Calculated properties

Bi2 Ge3 O9 in P63/m, (11-20) plane strained biaxially by -1.2% | HSE06+D3(BJ) | calculated direct band gap 4.454 eV
P14 Sn1 Zn1 in Pnma, uniaxial strain ε = -3% along [010] | optB88-vdW | calculated direct band gap 1.299 eV; vs observed: unstrained P14 Sn1 Zn1 (Pnma): band gap 1.6 eV